DFT results

kappa-AlCo₃C, on the lattice of MgCo3C by MACE-MPA-0 (machine-learned potential) => incompressibility 184 GPa
C3 Ge2 Si4 Ta1 in P3m1 by GFN1-xTB (tight binding) (remark: without LO-TO splitting) => highest optical phonon frequency at Γ 755 cm-1
PZO in Amm2, +1% uniaxial strain along [010] by r²SCAN => length of lattice vector a 4.126 Å, b lattice parameter 5.955 Å, length of lattice vector c 6.001 Å, crystallographic density D_x 7.803 g/cm³, mean nearest-neighbour distance 2.102 Å, minimum first-shell distance around Pb 2.349 Å; vs experiment: PbZrO3 (Amm2): a = 4.134, b = 5.89, c = 5.897 Å (diffraction, on the paper's own axes); unstrained PbZrO3 (Pbam): density = 8.3 g/cm³
Sn4S5SeTe2 in Cm, +4.5% biaxial strain in the (010) plane, other dimensions held by r²SCAN (remark: doubtful: the average over energy may be far from the value at the Fermi level itself, and can even change the other way) => density of states N(E) averaged over approximately E_F ± 0.4 eV 0.148 states/eV per atom
Co1 Cr4 Mn1 O8 in F4̄3m by PBE+U => magnetic moment per atom 0.29 Bohr magnetons per atom
Ag2 Cu1 Sn1 in Pmn2₁ by PW91 (remark: doubtful: it includes the strain energy of another functional's geometry) => formation energy per atom 0.07 eV/atom
Al1 Bi1 O3 in R3m, -3% biaxial strain in the (0001) plane by PBE => out-of-plane strain ε_⊥ for the (0001) orientation 0.812 %
B2NSb in R3m by PBEsol => mean atomic volume 11.9 Å3/atom
Ba3 Hf1 O9 Ti2 in P3̄m1 by MACE-MPA-0 (machine-learned potential) => mean atomic volume 13.7 Å3/atom
B1 rubidium chloride, at 1 GPa by r²SCAN => length of lattice vector a 6.498 Å, crystallographic density D_x 2.927 g/cm³, mean nearest-neighbour distance 3.249 Å, minimum first-shell distance around Cl 3.249 Å, longest Cl bond length in the first coordination shell 3.249 Å, relative change in volume ΔV/V_0 -5.039 %; vs experiment: RbCl (Fm-3m) at ambient pressure: a = 6.6 Å; RbCl (cubic, Fm-3m) at ambient pressure: density = 2.8 g/cm³ (given as specific gravity)
La2 O5 Re1 in I4/m, -1.5% uniaxial strain along [110] by PBEsol => energy difference ΔE with respect to the unstrained lattice 1.642 meV per atom, uniaxial stress (+ tensile, − compressive) -2.188 GPa
Co4 Pd1 in Cmcm by SevenNet-l3i5 (machine-learned potential) (remark: without LO-TO splitting) => highest optical phonon frequency at Γ 291 cm-1
Bi5Sb3 in R3m, at 3 GPa by r²SCAN => relative change in volume ΔV/V_0 -7.682 %
Mg1 Te2 Zn1 in P4̄m2, +3% biaxial strain in the (001) plane by PBE => mean atomic volume 32.6 Å3/atom
Co1 Cu2 Pd3 Sn6 in P3̄m1, -3% uniaxial strain along [0001], other dimensions held by PBEsol (remark: doubtful: the average over energy may be far from the value at the Fermi level itself, and can even change the other way) => density of states N(E) averaged over approximately E_F ± 0.4 eV 0.482 states/eV per atom
HfSnS4 in P3m1 by LDA+SOC => theoretical direct gap E_g,dir 1.622 eV